Calculations on Ga7AlS8 in P3m1, no. 156 (-1% uniaxial deformation along [11-20]) with rVV10 yield a V/N of 22 Å³ per atom. With GGA-PBEsol, we obtain for AgBTe2 in I-42d, no. 122 a Debye temperature from elastic constants of 227.2 K. Calculations on Sc3Ni2Cd in P4/mmm, no. 123 with r²SCAN yield a V/N of 18 Å³ per atom. Calculations on BeS in P42/mnm with HSE yield a calculated energy band gap of 4.3 eV. When BeS (F-43m) is measured, the band gap is 5.5 eV. With M06, we obtain for In2GaAlP4 in Cm, no. 8 a calculated Eg^dir of 2.245 eV. With r²SCAN, we obtain for La2Zn2PSbO2 in P4mm, no. 99 (+3% uniaxial deformation along [100]) (remark: without LO-TO splitting) a top zone-centre optical mode of 412 1/cm. Calculations on Ba2CdH6 in P-3m1, no. 164 with WC yield a hole conductivity effective mass (directional harmonic mean) of 0.528 m_0. With rMS-RPBEl, we obtain for CsK2BiF6 in R3, no. 146 a conduction-band effective mass of 1.49 m_0. Calculations on 1T-titanium(IV) telluride (+1% uniaxial deformation along [1-100]) with DFT-LDA yield a V/N of 25 Å³ per atom. In experiments on unstrained TiTe2 (P-3m1), the volume is 26.76 Å³/atom (diffraction). With r²SCAN+rVV10, we obtain for Sn3TeSe5 in R3 (+1.5% biaxial strain in the (0001) plane) a strain perpendicular to the (0001) plane of -1.603 %. With HSE, we obtain for KNaO in Cmce, no. 64 a V/N of 20 Å³ per atom. Calculations on PbSe2 in P42/mnm with HISS yield a V/N of 30 Å³ per atom. With GGA-PBEsol, we obtain for AlInS2Se in Cc a G_VRH of 13.65 GPa, a modulus of elasticity (Hill average) of 34.03 GPa, a highest Gamma-point phonon wavenumber of the calculated cell of 455.3 1/cm, a formation energy referenced to the I41md phases of In2S2Se and Al2S2Se of -5.429 meV per atom, a ν_VRH of 0.246 and a longitudinal sound velocity vl (polycrystalline) of 3.400 km/s. With GGA-PBEsol, we obtain for beta-dialuminium titanium pentaoxide in Cmcm, no. 63 (-1% uniaxial deformation along [001]) (remark: without LO-TO splitting) a top zone-centre optical mode of 876 1/cm. Calculations on Sc2AlSiGe in Imm2 with HSE yield a calculated energy band gap of 0.0 eV. Calculations on Ti3Ga5 in Pmmm, no. 47 with r²SCAN yield a mean density of states in a window of roughly ±0.2 eV centred on EF of 0.464 states/eV per atom. With PET-OMat-S (machine-learned potential), we obtain for CdHg2ZnTe4 in P-4m2 (-2% biaxial strain in the (110) plane) a lowest zone-center optical phonon frequency (negative if imaginary) of 22.97 1/cm. With r²SCAN+D3(BJ), we obtain for HfZr2S2Se4 in P3m1 (at 3 GPa) a lowest zone-center optical phonon frequency (negative if imaginary) of 29.12 1/cm. Calculations on Cs4IF3 in Pm-3m, no. 221 with DFT-LDA yield a bulk elastic modulus of 19 GPa. With SevenNet-0 (machine-learned potential), we obtain for TiWNi2Zn2 in P-3m1, no. 164 a V/N of 13 Å³ per atom. Calculations on CdAs2 (cadmium diarsenide) in I4122, no. 98 with DFT-LDA yield a V/N of 24 Å³ per atom. Calculations on BeCd2STe2 in Cm, no. 8 with GGA-PBEsol yield an E_form of -0.5 eV per atom. With TPSS, we obtain for Mg4PbSiO8 in P3m1, no. 156 a V/N of 12 Å³ per atom. With GGA-PBEsol, we obtain for InGaN2 in R-3m (on the lattice of ScGaN2) (remark: without LO-TO splitting) a top zone-centre optical mode of 621 1/cm.